Compound; Space group; Functional; Static dielectric constant; observed
ordered Mg0.5Zn0.5S; P-4m2, tetragonal; B3LYP; 7.7; -
AlSiCN; Pmn21, orthorhombic; r²SCAN; 9.5; -
BaMgO2 (barium magnesium oxide); P3121, trigonal; B3LYP; 12.5; -
Nd2TiO5; Pnma; r2SCANh; 16.2; -
SrZn2O3 (strontium zinc oxide); Pmn21, orthorhombic; r²SCAN; 11.2; -
AlCdSbTe; R3m, rhombohedral; r²SCAN; 11.4; -
ordered Hg0.5Cd0.5O; C2/m, monoclinic; r2SCANh; 8.4; -
GaS2; P-1; r2SCAN+D4; 8.4; -
LiCaSb (lithium calcium antimonide); Pnma, orthorhombic; r2SCANh; 16.1; -
ZnSc2S4; Fd-3m; r²SCAN; 15.4; -
ErAgW2O8 (erbium silver tungsten oxide); C2/m, monoclinic; HSE; 15.9; -
Ruddlesden–Popper Ti2Sr3O7; I4/mmm, tetragonal; r2SCANh; 117.6; static permittivity = 57.9 (Ruddlesden-Popper n=2, ceramic, 300 K, dielectric measurement)
holmium aluminate perovskite; -; r2SCANh; 15.6; -
Rb3GaO3 (rubidium gallium oxide); C2/m, monoclinic; r2SCANh; 8.8; -
Bi6MoO12 (bismuth molybdenum oxide); P21, monoclinic; r2SCANh; 32.3; -
orthorhombic GeS2; Fdd2; r2SCAN+rVV10; 7.0; -
clinopyroxene FeCaSi2O6; -; r2SCAN+U, with HSE06's ε∞; 9.1; static permittivity = 9 (hedenbergite)
La2TiO5 (lanthanum titanium oxide); Pnma, orthorhombic; HSE; 26.1; -
InCrCl6 (indium chromium chloride); C2, monoclinic; r2SCAN, with HSE06's ε∞; 5.3; -
CdF2; P42/mnm; r2SCAN0; 6.8; CdF2 (fluorite, Fm-3m): static permittivity = 8.3
Li2Ta4O11 (lithium tantalum oxide); R-3c, rhombohedral; r2SCANh; 47.0; -
barium metatantalate (BaTa2O6); P-31m, trigonal; r2SCANh; 14.9; BaTa2O6 (phase not stated): static permittivity = 22 (film, sputtered)
Mg2Si2AsP3; C2, monoclinic; r2SCANh; 9.9; -
melilite-type CuBa2Ge2O7; -; r2SCAN+U, with HSE06's ε∞; 9.5; static permittivity = 9.43 (polycrystal, 97% dense, Hakki-Coleman resonator)